When a (010)-oriented Ga3AlP3As surface (Cm, #8) (slab thickness = 3.9 Å) is calculated with DFT (PBE), the ionization potential (IP) is 5.6 eV.
When a (100)-oriented AlB2N2P surface (Imm2, #44) (slab thickness = 8.0 Å) is calculated with DFT (r2SCAN), the ionization potential (IP) is 4.3 eV.
We ran HSE06@PBE on the (10-10) surface of Ge3Si (P63mc) (6.8 Å film, hydrogen-capped) and found that its ionization potential (IP) is 4.9 eV.
When a (010)-oriented GeSc2SeTe3 surface (Imm2, #44) (slab thickness = 8.6 Å) is calculated with DFT (r2SCAN), the ionization potential (IP) is 4.4 eV.
When a (001)-oriented t-lanthanum niobate surface (slab thickness = 11.7 Å) is calculated with rev-vdW-DF2, the ionization potential (IP) is 7.1 eV.
When a two-dimensional structure of Bi2Sb2S3Te2Se (Cm, #8) (number of layers: 1) is calculated with PBE+D3(BJ) (remark: doubtful), the ionization potential (IP) is 5.1 eV.
When the (11-20) surface of Hg3Zn2Se2Te3 (R3m) (8.9 Å film) is calculated with r2SCAN+D3(BJ)-ATM, the ionization potential (IP) is 5.5 eV.
When a (10-10)-oriented ZrSiC2 surface (P63mc, #186) (slab thickness = 14.2 Å) is calculated with HSE06@PBE, the ionization potential (IP) is 3.5 eV.
We ran DFT (PBE) on a (11-20)-oriented Ga3As2Sb surface (P3m1, #156) (slab thickness = 4.2 Å) and found that its ionization potential (IP) is 5.1 eV.
We ran RPBE on a two-dimensional structure of BiSbSe3 (remark: doubtful) and found that its ionization potential (IP) is 5.6 eV.
We ran DFT (PBEsol) on the (110) surface of Cs2NiO2 (I4/mmm) (6.2 Å film) and found that its ionization potential (IP) is 3.5 eV.
We ran DFT (r2SCAN) on a two-dimensional structure of SnBi2Te4 and found that its ionization potential (IP) is 5.1 eV.
We ran hybrid DFT (HSE06) on the (11-20) surface of ScGaN2 (P3m1) (8.4 Å film) and found that its ionization potential (IP) is 5.0 eV.
We ran PBE+D3(BJ) on a (010)-oriented orthorhombic distrontium silicide surface (slab thickness = 10.3 Å) and found that its ionization potential (IP) is 1.9 eV.
As measured, SnO (P4/nmm) has an ionisation energy of 4.65 eV (film, p-type, measured in air, photoelectron spectroscopy in air). When a two-dimensional structure of tetragonal stannous oxide (layer count 3) is calculated with vdW-DF-cx, the ionization potential (IP) is 4.2 eV.
We ran hybrid DFT (HSE06) on a sheet of BiSb3TeSe5 and found that its ionization potential (IP) is 5.7 eV.
When a (110)-oriented YScInN3 surface (I4mm, #107) (slab thickness = 9.4 Å) is calculated with DFT (PBEsol), the ionization potential (IP) is 3.7 eV.
We ran HSE06@PBE on a (010)-oriented hafnium orthosilicate surface (Cmmm, #65) (slab thickness = 13.0 Å) and found that its ionization potential (IP) is 8.5 eV.
When the (100) surface of HfO2 (Pca21) (5.2 Å film) is calculated with DFT (PBEsol), the ionization potential (IP) is 3.9 eV.
We ran DFT (PBEsol) on a (0001)-oriented hafnium monocarbide surface (P63/mmc, #194) (slab thickness = 9.3 Å) and found that its ionization potential (IP) is 4.1 eV.
We ran DFT (PBE) on a two-dimensional structure of CdTiCl6 and found that its ionization potential (IP) is 7.9 eV.
We ran DFT (PBE) on the (11-20) surface of GaAlP2 (P3m1) (11.7 Å film) and found that its ionization potential (IP) is 5.6 eV.
We ran revPBE on a (0001)-oriented α-gallium(III) oxide surface (slab thickness = 4.5 Å) and found that its ionization potential (IP) is 6.0 eV.
When the (100) surface of SnSiO4 (I-4) (5.3 Å film) is calculated with DFT (PBEsol), the ionization potential (IP) is 7.7 eV.
We ran PBE+D3(BJ) on a two-dimensional structure of SnSSe (P3m1, #156) (layer count 3) (remark: doubtful) and found that its ionization potential (IP) is 5.9 eV.
We ran DFT (LDA) on the (101) surface of ZrO2 (P42/nmc) (11.8 Å film) and found that its ionization potential (IP) is 6.9 eV.
We ran WC on the (100) surface of LiSiNO (Pca21) (5.2 Å film) and found that its ionization potential (IP) is 5.9 eV.
We ran hybrid DFT (HSE06) on the (100) surface of GaAl2As3 (I-4m2) (6.0 Å film) and found that its ionization potential (IP) is 5.7 eV.
When a two-dimensional structure of platinum(IV) sulfide (P-3m1, #164) (layer count 3) is calculated with DFT (LDA), the ionization potential (IP) is 5.6 eV.
We ran PBE0@PBE on a (100)-oriented LaSi2NbO8 surface (I-4m2, #119) (slab thickness = 3.5 Å) and found that its ionization potential (IP) is 8.3 eV.
When a (010)-oriented potassium nitrate phase IV surface (Pnma, #62) (slab thickness = 5.3 Å) is calculated with PBE+D3(BJ), the ionization potential (IP) is 5.9 eV.
Measurements on Cs2SnI6 (Fm-3m) find an ionisation energy of 5.94 eV (powder, 300 K, UPS). We ran DFT (PBEsol) on a (111)-oriented vacancy-ordered double perovskite cesium hexaiodostannate surface (slab thickness = 6.7 Å) and found that its ionization potential (IP) is 5.7 eV.